First-principles data

We ran DFT (PBEsol) on In3Co3Pt2 [#189] and found that its volume is 16.1 A^3/atom.

When Bi2InAlSc8N4 [#44] is calculated with PET-OMAD-S (machine-learned potential), the volume is 16.7 A^3/atom.

When wurtzite CdTe is calculated with optB88-vdW, the volume is 36.6 A^3/atom. In experiments on CdTe (F-43m), the volume is 34.01 Å³/atom (diffraction).

When C4H4O2 [#4] is calculated with HSE06+D3, the volume is 10.2 A^3/atom. As measured, it has a volume of 10.77 Å³/atom (262 K, diffraction).

When ordered BaZn0.5Mg0.5 [#44] is calculated with PET-OMat-S (machine-learned potential), the volume is 36.6 A^3/atom.

When alpha-V2Mg2O7 (-1% uniaxial strain along [010]) is calculated with r2SCAN meta-GGA, the volume is 11.6 A^3/atom. Measurements on unstrained V2Mg2O7 (P21/c) find a volume of 11.74 Å³/atom (diffraction).

When Ni3P2 [#127] (at 6 GPa) is calculated with DFT (PBEsol), the volume is 11.2 A^3/atom.

When PdF2-type NiF2 is calculated with r2SCAN meta-GGA, the volume is 10.0 A^3/atom. When NiF2 (P42/mnm) is measured, the volume is 11.11 Å³/atom (diffraction).

We ran r2SCAN meta-GGA on Mn2B [#140] (+3% uniaxial strain along [100]) and found that its volume is 8.7 A^3/atom. Experiment gives unstrained Mn2B (I4/mcm) a volume of 9.29 Å³/atom (diffraction).

When Ga4Cd5Au [#166] is calculated with DFT (PBEsol), the volume is 19.4 A^3/atom.

When TiTa4C5 [#166] is calculated with vdW-DF3-opt1, the volume is 10.8 A^3/atom.

When Fe8Ti3Mg [#160] is calculated with MACE-MPA-0 (machine-learned potential), the volume is 13.1 A^3/atom.

We ran rev-vdW-DF2 on P2TeSeS [C2/m] and found that its volume is 23.3 A^3/atom.

When C30H20 [P-1] (at 1 GPa) is calculated with HSE06+D3, the volume is 9.1 A^3/atom.

We ran DFT (PBEsol) on AuAgRb2H6 [#139] and found that its volume is 15.1 A^3/atom.

When MoSnCu6S8 [#216] (at 4 GPa) is calculated with DFT (PBEsol), the volume is 18.2 A^3/atom.